{"compound": "BaAl2HfO6", "space_group": "P4/mmm", "system": "at 6 GPa", "method": "PET-OMAD-S (machine-learned potential)", "remark": "without LO-TO splitting", "highest zone-center phonon frequency [cm-1]": 895}
{"compound": "AuB₄C₄Li₃", "space_group": "P2/m, no. 10", "method": "MACE-MPA-0 (machine-learned potential)", "formation energy [eV/atom]": -0.2}
{"compound": "C5Si", "space_group": "P3m1", "system": "+0.75% biaxial strain in the (0001) plane", "method": "PBE0", "computed band gap [eV]": 3.0}
{"compound": "Hf4ZrS10", "space_group": "C2/m", "method": "SevenNet-l3i5 (machine-learned potential)", "bulk modulus [GPa]": 103}
{"compound": "S₆SeSn₄Te", "space_group": "P3m1, no. 156", "method": "rev-vdW-DF2", "density of states within about 0.4 eV of the Fermi level [states/eV per atom]": 0.380}
{"compound": "As", "space_group": "Pm-3m", "method": "PBE+D3(BJ)", "longitudinal speed of sound in a polycrystal [km/s]": 4.797, "transverse speed of sound in a polycrystal [km/s]": 2.590, "elastic Debye temperature [K]": 320.1, "experiment": "As (R-3m): Debye temperature 275 K (calorimetric, fit at T near theta/2)"}
{"compound": "AuI₄In", "space_group": "R3̄m, no. 166", "method": "optB88-vdW", "formation energy [eV/atom]": -0.6}
{"compound": "strontium monoxide", "space_group": "P6₃/mmc, no. 194", "system": "starting prototype: wurtzite", "method": "MS2", "remark": "doubtful: it includes the strain energy of another functional's geometry", "energy relative to the P63/mmc structure [meV/atom]": -12.16}
{"compound": "zinc-blende ZnSe", "system": "+2% biaxial strain parallel to (001), zero out-of-plane strain", "method": "HSE06@PBE", "computed band gap [eV]": 2.1, "experiment": "unstrained ZnSe (zincblende, F-43m): band gap 2.7 eV (298 K)"}
{"compound": "In2GaAsSb2", "space_group": "C2", "system": "C2 order with 56% unlike pairs", "method": "DFT (PBEsol)", "volume [Å³/atom]": 25}
{"compound": "lonsdaleite germanium", "system": "+2.4% (0001) biaxial strain", "method": "rev-vdW-DF2", "energy relative to the unstrained cell [meV/atom]": 12.56, "mean in-plane stress, positive in tension [GPa]": 3.356}
{"compound": "Ge₅N₈Sn", "space_group": "Pm, no. 6", "method": "DFT (PBE)", "computed band gap [eV]": 1.3}
{"compound": "AgCu₂Sn", "space_group": "P6̄m2, no. 187", "method": "DFT-LDA", "density of states within about 0.2 eV of the Fermi level [states/eV per atom]": 0.351, "mean Fermi velocity [10⁵ m/s]": 8.731}
{"compound": "Li4AsF", "space_group": "R-3m", "method": "DFT (PBE)", "volume [Å³/atom]": 14}
{"compound": "aluminium", "space_group": "Fm3̄m, no. 225", "method": "DFT-LDA", "computed band gap [eV]": 0.0, "experiment": "band gap 0 eV (a metal, no gap)"}
{"compound": "B8N7P", "space_group": "Pm", "system": "-0.8% uniaxial strain along [010]", "method": "DFT (PBEsol)", "lattice constant a [Å]": 4.596, "lattice constant b [Å]": 2.613, "lattice constant c [Å]": 8.799, "density [g/cm³]": 3.439, "mean distance to the nearest neighbour [Å]": 1.579, "shortest distance from P to its first shell of neighbours [Å]": 1.765}
{"compound": "O₃PbSb", "space_group": "Pm3̄m, no. 221", "method": "DFT (PBE)", "volume [Å³/atom]": 15}
{"compound": "GeSc2Te4", "system": "sheet", "method": "HSE06 hybrid DFT", "ionization energy [eV]": 5.5}
{"compound": "cesium hexafluorobromate(V)", "space_group": "R3̄, no. 148", "system": "-2.25% strain applied along the [0001] axis", "method": "GW (G₀W₀@PBEsol)", "computed smallest direct gap [eV]": 7.068}
{"compound": "Sn2HfGeSi2N8", "space_group": "Pm", "system": "+1.6% biaxial strain in the (001) plane, other dimensions held", "method": "DFT-LDA", "mean distance to the nearest neighbour [Å]": 1.841, "shortest distance from Ge to its first shell of neighbours [Å]": 1.823, "longest distance from Ge to its first shell of neighbours [Å]": 1.913}
{"compound": "PtSiTi", "space_group": "Pnma, no. 62", "system": "+1.6% (001) biaxial strain", "method": "PET-OMAD-S (machine-learned potential)", "lowest optical phonon at the zone centre (negative if imaginary) [cm⁻¹]": 74.16}
{"compound": "MoReSe4", "system": "sheet", "method": "DFT (PBE)", "lattice constant a [Å]": 3.250, "lattice constant b [Å]": 5.788, "mean distance to the nearest neighbour [Å]": 2.526, "height between the outermost atoms [Å]": 3.577}
{"compound": "B2 HgLu", "method": "DFT (PBEsol)", "volume [Å³/atom]": 23, "experiment": "volume 23.46 Å³/atom (diffraction)"}
{"compound": "Ge2InSbTe5", "space_group": "P3m1", "method": "MS2", "density of states within about 0.2 eV of the Fermi level [states/eV per atom]": 0.309}